Simulation summary

Task: estimate the PBEsol result for SiGe (Pmma) (4/4 superlattice).
Answer: average volume per atom 21.5 Å³ per atom

Task: estimate the PBEsol result for HfGeO₄ (Cmmm).
Answer: average volume per atom 10.9 Å³ per atom
Measurements on HfGeO4 (I41/a) find a volume of 10.34 Å³/atom (diffraction).

Task: estimate the revPBE result for Ta2NbVC2 (P3m1) (1 + 1 superlattice).
Answer: formation energy per atom -0.58 eV per atom

Q: What does PBEsol give for Mn₂Cd₂AsPI₂ (P3m1) (2/2 superlattice) (remark: doubtful: it includes the strain energy of another functional's geometry)?
A: The formation energy per atom is -0.08 eV per atom.

Task: estimate the LDA (VWN) result for a sheet of WTe₂ (bilayer, 0° twist, Te atop Te).
Answer: theoretical minimum direct band gap 1.073 eV

Q: What does MACE-MPA-0 (machine-learned potential) give for AgAuCuIn (Pmm2) (1/1 superlattice)?
A: The bulk modulus is 83 GPa.

Q: What does SevenNet-l3i5 (machine-learned potential) give for Sr₂ScReO₆ (Fm-3m)?
A: The average volume per atom is 13.3 Å³ per atom.

Q: What does PBEsol give for Cd₃HgSeSTe₂ (P3m1) (1/1 superlattice)?
A: The formation energy per atom is -0.38 eV per atom.

Q: What does HSE06 give for a sheet of InSe (bilayer, 180° twist, Se on top of In)?
A: The ionization energy is 6.08 eV.

Q: What does rev-vdW-DF2 give for SnPtSe₂S₂ (Cm) (1/1 superlattice)?
A: The electron effective mass m* is 0.36 m_0.

Q: What does LDA give for Pt₂NiPdGe₄ (Pm) (1/1 superlattice)?
A: The formation energy per atom is -0.41 eV per atom.

Task: estimate the LDA result for In2GaAlAs4 (Pmm2).
Answer: average volume per atom 24.7 Å³ per atom

Task: estimate the HSE06@PBE result for a sheet of Bi₂Te₃ (bilayer, 180° twist, Te on top of Bi).
Answer: theoretical Eg 0.93 eV

Task: estimate the PBE+D3(BJ) result for a sheet of TiSeTe (remark: doubtful).
Answer: vacuum work function 4.74 eV

Q: What does LAK give for TaNbC₂ (Pmm2) (remark: doubtful: it includes the strain energy of another functional's geometry)?
A: The formation energy per atom is -0.20 eV per atom.

Q: What does PET-OMat-S (machine-learned potential) give for Ru₂Co₃Ni₃ (P-4m2)?
A: The average volume per atom is 11.7 Å³ per atom.

Task: estimate the r2SCAN+rVV10 result for RuNiGeSi (Pm).
Answer: average volume per atom 13.2 Å³ per atom

Task: estimate the PBEsol0 result for Na2Mg2SbAs (Pccm) (2 + 2 superlattice).
Answer: theoretical Eg 2.44 eV

Task: estimate the LDA result for a sheet of GeBi₂Te₄ (remark: doubtful: it includes the strain energy of another functional's geometry).
Answer: formation energy per atom -0.11 eV per atom

Task: estimate the PBEsol result for Cd₃STeSe (Pmm2) (2/2 superlattice).
Answer: mean interatomic distance between tellurium and its 4 nearest neighbouring atoms 2.785 Å

Q: What does PBE give for Sc₄AlGaN₆ (Pmmn) (2/2 superlattice)?
A: The formation energy per atom is -1.40 eV per atom.

Q: What does BLYP give for AgAuY₂O₄ (P-6m2) (remark: doubtful: it includes the strain energy of another functional's geometry)?
A: The formation energy per atom is -2.42 eV per atom.

Task: estimate the MS2 result for WMoSe2S2 (P3m1) (4 + 4 superlattice).
Answer: theoretical Eg 0.54 eV
When WMoSe2S2 (alloy, P63/mmc) is measured, the optical gap is 1.74 eV (nanostructure, UV-Vis absorbance).

Task: estimate the PBE result for calcite-type ZnCO₃.
Answer: electron effective mass m* 0.69 m_0